As measured, SiC (3C (zinc blende), F-43m) has a highest zone-centre phonon of 797.5 cm⁻¹ (292 K, FTIR reflectance). Within SevenNet-l3i5 (machine-learned potential), SiC (space group R-3m) (remark: without LO-TO splitting) is found to have a highest-frequency Γ mode without LO–TO splitting of 860 cm^-1. Within vdW-DF-cx, CaAl$_{2}$S$_{4}$ (space group Fd-3m) (remark: without LO-TO splitting) is found to have a highest-frequency Γ mode without LO–TO splitting of 404 cm^-1. SnSi$_{2}$ (space group I-4m2) (-0.8% biaxial strain in the (110) plane) was studied in r²SCAN (remark: without LO-TO splitting), where its highest-frequency Γ mode without LO–TO splitting equals 447 cm^-1. Ag$_{5}$In$_{3}$Bi$_{4}$ (space group Pmm2) was studied in PET-OMat-S (machine-learned potential) (remark: without LO-TO splitting), where its highest-frequency Γ mode without LO–TO splitting equals 124 cm^-1. Within PET-OMat-S (machine-learned potential), K$_{6}$SbPTe$_{8}$ (space group Amm2) (remark: without LO-TO splitting) is found to have a highest-frequency Γ mode without LO–TO splitting of 337 cm^-1. In the lab, BaSi2 (orthorhombic, Pnma) shows a highest zone-centre phonon of 486 cm⁻¹ (film, Raman microscopy). Within PET-OMat-S (machine-learned potential), cubic BaSi$_{2}$ (remark: without LO-TO splitting) is found to have a highest-frequency Γ mode without LO–TO splitting of 330 cm^-1. Within PBE+D3(BJ), CdI$_{2}$ (space group R-3m) (remark: without LO-TO splitting) is found to have a highest-frequency Γ mode without LO–TO splitting of 133 cm^-1. Ba$_{2}$MnSnO$_{6}$ (space group P-3m1) was studied in MACE-MPA-0 (machine-learned potential) (remark: without LO-TO splitting), where its highest-frequency Γ mode without LO–TO splitting equals 600 cm^-1. Within GGA-PBEsol, PtS (space group P42/mmc) (remark: without LO-TO splitting) is found to have a highest-frequency Γ mode without LO–TO splitting of 475 cm^-1. Within MACE-MPA-0 (machine-learned potential), Ca$_{2}$ZrTaO$_{6}$ (space group P4/mmm) (remark: without LO-TO splitting) is found to have a highest-frequency Γ mode without LO–TO splitting of 715 cm^-1. TiVO$_{4}$ (space group I4$_{1}$md) was studied in SevenNet-0 (machine-learned potential) (remark: without LO-TO splitting), where its highest-frequency Γ mode without LO–TO splitting equals 709 cm^-1. Experiment gives In2O3 (R-3c) a highest zone-centre phonon of 590 cm⁻¹ (the highest Raman-active mode, of Eg symmetry, at room temperature, by Raman scattering, on a powder). Within GGA-PBEsol, corundum-type In$_{2}$O$_{3}$ (space group R-3c) (-0.8% biaxial strain in the (0001) plane) (remark: without LO-TO splitting) is found to have a highest-frequency Γ mode without LO–TO splitting of 598 cm^-1.